Simulation summary

Task: estimate the MACE-MPA-0 (machine-learned potential) result for La₂K₂Sb₂O [Imm2].
Answer: modulus of rigidity (Hill average) 16.66 GPa and E_Hill 43.14 GPa

Task: estimate the PET-OMAD-S (machine-learned potential) result for W2MoO9 [Cmmm].
Answer: modulus of rigidity (Hill average) 108.0 GPa and E_Hill 268.3 GPa

Task: estimate the PET-OMAD-S+D3(BJ) (machine-learned potential) result for AlInSb₂ [P3m1] (-1% biaxial strain in the (0001) plane).
Answer: lowest zone-centre optic mode frequency (negative when imaginary) 35.49 cm-1

Task: estimate the GFN1-xTB (tight binding) result for GeSi3 [P-4m2] (-3% biaxial strain in the (100) plane).
Answer: mean atomic volume 21.7 Å3/atom

Task: estimate the LAK result for WRuO₅ [I4mm].
Answer: magnetic moment 0.25 μB per atom

Task: estimate the PBEsol result for TaLi₂SbO₆ [R3] (+1.2% biaxial strain in the (11-20) plane).
Answer: energy relative to the unstrained structure 2.797 meV per atom and mean in-plane stress (negative in compression) 3.836 GPa

Q: What does PBEsol give for GaScY₆N₈ [C2/m] (+1.5% uniaxial strain along [010])?
A: The longest N bond length in the first coordination shell is 2.427 angstrom and the strain averaged over the two transverse directions is -0.402 %.

Task: estimate the HSE06 result for La₂RuBiO₆ [R3] (at 10 GPa).
Answer: calculated electronic band gap 0.00 eV

Task: estimate the PBE result for Sc₃B₂N₅ [C2/m].
Answer: average of the 6 shortest interatomic distances from the B site 1.934 angstrom

Q: What does LDA give for Al₂CuRu [P4/mmm]?
A: The electronic density of states at the Fermi level N(EF) is 0.308 states/eV per atom and the average Fermi velocity is 6.541 10⁵ m/s.

Q: What does GW (G0W0@PBE) give for InGa2YN4 [P3m1]?
A: The calculated minimum direct band gap is 1.486 eV.

Q: What does LDA give for VMnSb₂ [P3̄m1]?
A: The magnetic moment is 1.01 μB per atom.

Task: estimate the WC result for MoTiTe4 [P4/mmm] (+1.5% biaxial strain in the (001) plane).
Answer: DOS within ~0.2 eV of EF 1.067 states/eV per atom, DOS spin polarization near EF 9.99 % and maximum local spin moment 1.333 μ_B

In the lab, YSb (Fm-3m) at ambient pressure shows a volume of 29.28 Å³/atom (diffraction).
Task: estimate the PET-OMAD-S (machine-learned potential) result for rock-salt yttrium antimonide (at 6 GPa).
Answer: mean atomic volume 26.3 Å3/atom

Experiment gives unstrained FePt (P4/mmm) a volume of 13.70 Å³/atom (diffraction).
Task: estimate the PBEsol result for FePt [R3̄m] (-3% biaxial strain in the (0001) plane) (remark: not the ground state).
Answer: mean atomic volume 12.8 Å3/atom

Q: What does optB88-vdW give for SbScSe₂Te [R3m]?
A: The CBM effective mass is 0.54 m_0.

Task: estimate the SevenNet-0 (machine-learned potential) result for BiAuSeTe [P3m1] (at 2 GPa) (remark: doubtful: it relaxed to a cell whose proportions differ from the given one's by over 8%).
Answer: mean atomic volume 29.1 Å3/atom

Task: estimate the GFN1-xTB (tight binding) result for ZrMoS5 [Pm] (at 6 GPa).
Answer: mean atomic volume 20.7 Å3/atom

Q: What does r2SCAN give for PbSnNi₃S₂ [R3̄m] (+1% biaxial strain in the (0001) plane)?
A: The mean atomic volume is 17.2 Å3/atom.

Q: What does SevenNet-0 (machine-learned potential) give for NiPtSi₂ [Pmn2₁] (+1% uniaxial strain along [010])?
A: The mean atomic volume is 13.8 Å3/atom.

Q: What does LDA give for Sn₂ZnMgO₆ [Pmc2₁] (remark: doubtful)?
A: The hole conductivity effective mass (directional harmonic mean) is 1.182 m_0.

Task: estimate the PBE result for Sc2GaN3 [I4/mmm] (-1.2% uniaxial strain along [001]).
Answer: calculated minimum direct band gap 0.476 eV

Task: estimate the PET-OMat-S (machine-learned potential) result for NiPdFeMn [P4mm].
Answer: mean atomic volume 13.1 Å3/atom

Q: What does PET-MAD-S 1.6 (machine-learned potential) give for SnCSi₆ [R3m] (remark: without LO-TO splitting)?
A: The highest phonon wavenumber at q = 0 (without LO–TO splitting) is 571 cm-1.